Simulation summary

1. face-centered cubic elemental magnesium: r2SCAN elastic stiffness coefficient c$_{44}$ 29.80 GPa, Poisson's ratio from the Hill-averaged bulk and shear moduli 0.318, longitudinal acoustic velocity (polycrystalline average) 5.855 km/s, polycrystalline shear wave velocity 3.024 km/s, θ$_{D}$ from the mean sound velocity 356.7 K [measured: Mg (A3, P63/mmc): Poisson's ratio 0.291 (298 K); Mg (P63/mmc): longitudinal speed of sound 5.77 km/s (drawn, annealed), transverse speed of sound 3.15 km/s (ultrasonic), Debye temperature 330 K (average value)]
2. elemental ruthenium (Ru), at 4 gigapascals: GFN1-xTB (tight binding) elastic stiffness coefficient c$_{44}$ 142.2 GPa [measured: Ru (hcp, P63/mmc) at ambient pressure: C44 181 GPa (300 K)]
3. B1 lanthanum monotelluride: PBEsol elastic stiffness coefficient c$_{44}$ 7.46 GPa, Poisson's ratio from the Hill-averaged bulk and shear moduli 0.338
4. tetragonal CMnNb (I-4m2): PET-OMat-S (machine-learned potential) elastic stiffness coefficient c$_{44}$ 65.09 GPa
5. rhombohedral yttrium monoaluminate (YAlO$_{3}$) (R-3): SevenNet-0 (machine-learned potential) elastic stiffness coefficient c$_{44}$ 71.91 GPa, Poisson's ratio from the Hill-averaged bulk and shear moduli 0.324, longitudinal acoustic velocity (polycrystalline average) 7.340 km/s, polycrystalline shear wave velocity 3.747 km/s, θ$_{D}$ from the mean sound velocity 552.2 K [measured: YAlO3 (Pnma): longitudinal speed of sound 8.13 km/s (at room temperature, from the elastic moduli and density); YAlO3 (perovskite structure, Pnma): transverse speed of sound 4.57 km/s (polycrystal)]
6. cubic titanium (Ti) (Fm-3m): LAK elastic stiffness coefficient c$_{44}$ 73.41 GPa, Poisson's ratio from the Hill-averaged bulk and shear moduli 0.323, longitudinal acoustic velocity (polycrystalline average) 6.158 km/s, polycrystalline shear wave velocity 3.146 km/s, θ$_{D}$ from the mean sound velocity 398.9 K [measured: Ti (P63/mmc): Poisson's ratio 0.322 (300 K), longitudinal speed of sound 6070 m/s (298 K), transverse speed of sound 3182 m/s (293 K); Ti (phase not stated): Debye temperature 420 K (low temperature limit)]
7. rhombohedral CdNiS$_{2}$ (R3m): PET-OMat-S (machine-learned potential) elastic stiffness coefficient c$_{44}$ 4.69 GPa, Poisson's ratio from the Hill-averaged bulk and shear moduli 0.422, longitudinal acoustic velocity (polycrystalline average) 4.092 km/s, polycrystalline shear wave velocity 1.506 km/s, θ$_{D}$ from the mean sound velocity 186.2 K
8. trigonal As$_{2}$HfS$_{6}$Tl$_{2}$ (P-3): PET-MAD-S 1.6 (machine-learned potential) elastic stiffness coefficient c$_{44}$ 9.92 GPa, Poisson's ratio from the Hill-averaged bulk and shear moduli 0.298, longitudinal acoustic velocity (polycrystalline average) 3.073 km/s, polycrystalline shear wave velocity 1.647 km/s, θ$_{D}$ from the mean sound velocity 184.7 K
9. rhombohedral CaFeO$_{6}$Sc$_{2}$ (R-3): MACE-MPA-0 (machine-learned potential) elastic stiffness coefficient c$_{44}$ 26.80 GPa
10. rhombohedral Co$_{3}$Mn$_{3}$Pd (R3): PET-OMat-S (machine-learned potential) elastic stiffness coefficient c$_{44}$ 74.47 GPa
11. cubic BaSr$_{3}$ (Fm-3m): PBEsol elastic stiffness coefficient c$_{44}$ 12.86 GPa, Poisson's ratio from the Hill-averaged bulk and shear moduli 0.274
12. GaAlPSb (P3m1), on the lattice of GaAlAsSb: PBEsol elastic stiffness coefficient c$_{44}$ 27.40 GPa